DFT results

| crystal | space group | system | functional | remark | result | experimental value |
|---|---|---|---|---|---|---|
| NaLiMgSe2 | P3m1 | - | DD-RSH-CAM | - | calculated VBM–CBM gap 3.78 eV | - |
| Tl3SbS3 | Cm | - | r²SCAN+SOC | doubtful: it includes the strain energy of another functional's geometry | formation energy from the elements -0.05 eV/atom | - |
| tetragonal Sc2Sr3O5S | P4/mmm | biaxial ε_∥ = +2.25%, (001) plane | DFT-HSE06 | - | calculated direct band gap 4.538 eV | - |
| hexagonal CoTaGe | P63mc | - | DFT-HSE06 | doubtful: the average over energy may be far from the value at the Fermi level itself, and can even change the other way | density of states N(E) averaged over approximately E_F ± 0.2 eV 0.225 states/eV per atom | - |
| trigonal Sc2CF2 | P-3m1 | - | rVV10 | - | wavenumber of the lowest-lying optical phonon at the Brillouin zone centre (negative if imaginary) 178.6 cm^-1 | - |
| trigonal ordered Sn0.125Ge0.75Si0.125 | P3m1 | 0.5 GPa | DFT-r2SCAN | without LO-TO splitting | highest-frequency Γ mode without LO–TO splitting 370 cm^-1 | - |
| LaAuSO2 | P21 | -3.6% biaxial strain in the (001) plane, other dimensions held | DFT-HSE06 | - | calculated VBM–CBM gap 2.32 eV | - |
| trigonal Al6N5P | P31m | biaxial ε_∥ = +2.4%, (0001) plane | DFT-r2SCAN | - | wavenumber of the lowest-lying optical phonon at the Brillouin zone centre (negative if imaginary) 214.2 cm^-1; direction-averaged lattice contribution to the thermal conductivity at room temperature 54.30 W m⁻¹ K⁻¹; phonon thermal conductivity κ_ph in the plane normal to c at room temperature 50.56 W m⁻¹ K⁻¹; lattice thermal conductivity κ_L along c at room temperature 61.78 W m⁻¹ K⁻¹; κ_l,avg (300 K, no isotope scattering) 54.32 W m⁻¹ K⁻¹ | - |
| cubic Ni5V | F-43m | - | PBEsol+DMFT | - | calculated VBM–CBM gap 0.00 eV | - |
| tetragonal monostrontium ruthenate | I4/mcm | uniaxial ε_[001] = +2%, ε_⊥ = 0 | r²SCAN+SOC | - | density of states N(E) averaged over approximately E_F ± 0.2 eV 0.268 states/eV per atom; largest local magnetic moment (spin contribution) 1.449 μB; maximum on-site orbital magnetic moment (absolute value) 0.032 μB | unstrained SrRuO3 (Pnma): ordered moment = 1.4 μB (for Ru, neutron powder diffraction) |
| Bi2Te3-type In2Te3 | R-3m | +4.5% uniaxial strain along [11-20], other dimensions held | DFT (LDA) | - | calculated VBM–CBM gap 0.00 eV | unstrained In2Te3 (sphalerite, high-temperature, F-43m): band gap = 1.0 eV (298 K, approximate) |
| orthorhombic Ga5AlMg2Ba2 | C222 | - | DFT-r2SCAN | - | average volume per atom 23.8 Å³/atom | - |